DFT results

Formula; Space group; Case; Functional; Result; measured
Hf₂N₃Ti; P3̄m1, #164; (011̄2) face, slab: large; r2SCAN; adsorption energy E_ads of F at the r2SCAN level -2.882 eV; -
Gd₂Hg; I4/mmm, #139; -; r2SCAN; compression modulus 56 GPa; -
Pd; Fm3̄m, #225; (111) face; PET-MAD; MLIP molecular adsorption energy of H₂O (MLIP-relaxed structures) -0.49 eV; -
Cr₈F₄₈Mo₇Zr; R3̄, #148; -; r2SCAN+U; computed Eg 0.00 eV; -
monoclinic GeP; C2/m; -; HSE06; "computed direct band gap 1.34 eV; computed band gap including spin-orbit coupling 1.11 eV"; band gap 0.9 eV
SeSn₃; Pmm2, #25; (121) face; RPBE; surface energy per unit area 0.23 J/m2; -
In₂LaMg₄; P4₂/mnm, #136; -; r2SCAN; computed Eg 0.00 eV; -
O₄SeSr; P2₁/c, #14; -; derived from HSE06, and from the study of self-trapping (r2SCAN, with the carrier's self-interaction removed), with any spin-orbit correction; computed separation of the self-trapped hole level from the CBM (any SOC correction included in the gap) 3.36 eV; -
La₆O₁₂Ta; R3̄, #148; -; r2SCAN+rVV10; formation energy per atom -3.57 eV per atom; -
B₃O₆Sb; C2, #5; -; r2SCAN; "mass per unit volume 3.76 g/cm3; signed distance to the hull of all other phases (positive above) -23 meV/atom; cohesive energy (E_coh) 6.06 eV per atom"; -
CdCu₂SSnTe₃; Cm, #8; -; HSE06; computed direct band gap 0.73 eV; -
In₄S₉Sb₂; P2₁/m, #11; (101) face; r2SCAN+rVV10; E_vac − E_VBM 5.45 eV; -